First-principles data

Crystal  Space group  Case  observed  Functional  Remark  Result
BaReN₃  Pbcm, #57  -  -  DFT (PBE)  -  calculated density 6.83 g/cm³; E_hull (compound itself excluded from the hull) -128 meV per atom; atomisation energy per atom 5.64 eV atom⁻¹
AgSe  P6₃/mmc, #194  -  -  r2SCAN meta-GGA  -  calculated density 7.46 g/cm³; E_hull (compound itself excluded from the hull) 105 meV per atom; atomisation energy per atom 2.70 eV atom⁻¹; N(EF) 0.54 per eV per atom
caesium tetraiodocadmate  I4̄2m, #121  -  -  r²SCAN+rVV10  -  calculated density 4.51 g/cm³; atomisation energy per atom 2.56 eV atom⁻¹
Ti7Sb  Im-3m  -  -  DFT (PBE)  -  average volume per atom 17.6 A^3/atom
Tl₄SiS₄  I4̄, #82  -  -  DFT (PBE)  -  net magnetic moment μ 0.00 μB per atom
caesium tellurite  P3̄, #147  -  -  DFT (PBE)  -  theoretical minimum direct band gap 3.70 eV
Cs₂AgCoI₆  Fm3̄m, #225  treated as non-magnetic  -  r2SCAN meta-GGA  -  average volume per atom 37.0 A^3/atom
La₄Pd₃Sb₈  P4̄2m, #111  -  -  DFT (PBE)  -  average volume per atom 27.4 A^3/atom
As₂PoTe₂  Pnma, #62  -  -  r²SCAN+rVV10  -  theoretical Eg 0.11 eV
CoFeO(PO₄)  C2/c, #15  -  -  r²SCAN+rVV10  -  calculated density 4.32 g/cm³; E_hull (compound itself excluded from the hull) 11 meV per atom; atomisation energy per atom 5.41 eV atom⁻¹
ferruccite (sodium borofluoride)  -  -  -  HSE06 hybrid DFT  -  theoretical Eg 10.25 eV
Mn3OsO6  R3  -  -  r²SCAN+rVV10  -  formation energy per atom -1.76 eV atom⁻¹
palladium difluoride  P3̄1m, #162  -  PdF2 (P42/mnm): volume = 13.64 Å³/atom (diffraction)  r2SCAN meta-GGA  -  average volume per atom 13.6 A^3/atom
CoNiPd₂Sn₄  P2/m, #10  -  -  r2SCAN meta-GGA  -  B0 123 GPa
Ta₄Os₄Ir₅Pt₃  P4̄2m, #111  -  -  DFT (PBE)  -  net magnetic moment μ 0.00 μB per atom
LiSi2BN4  Pmc21  -  -  r2SCAN meta-GGA  -  net magnetic moment μ 0.00 μB per atom
Li2In3  P4/m  -  -  r2SCAN meta-GGA  -  average volume per atom 21.2 A^3/atom
V₂(BO₃)(CO₃)  P2/c, #13  -  -  r2SCAN meta-GGA  -  formation energy per atom -2.07 eV atom⁻¹
KTi(SO₄)₂·H₂O  P2₁/m, #11  -  -  r²SCAN+U  the magnetic order is undecided  net magnetic moment μ 0.00 μB per atom
LuOI  Pnma  -  -  r²SCAN+rVV10  -  theoretical minimum direct band gap 4.10 eV
Ba₂MoReO₆  Fm3̄m, #225  -  -  r²SCAN+U  -  average volume per atom 13.5 A^3/atom
CoPSe  Fdd2  -  CoPSe (pyrite type, high-pressure modification, Pa-3): density = 6.29 g/cm³ (298 K, X-ray density)  DFT (PBEsol)  -  calculated density 6.47 g/cm³; N(EF) 0.04 per eV per atom
W₈Os₂C₇  R3̄m, #166  -  -  r2SCAN meta-GGA  -  net magnetic moment μ 0.00 μB per atom
V₄SiB₄  Immm, #71  -  -  DFT (PBE)  -  calculated density 5.39 g/cm³; E_hull (compound itself excluded from the hull) 96 meV per atom; atomisation energy per atom 6.36 eV atom⁻¹; N(EF) 0.82 per eV per atom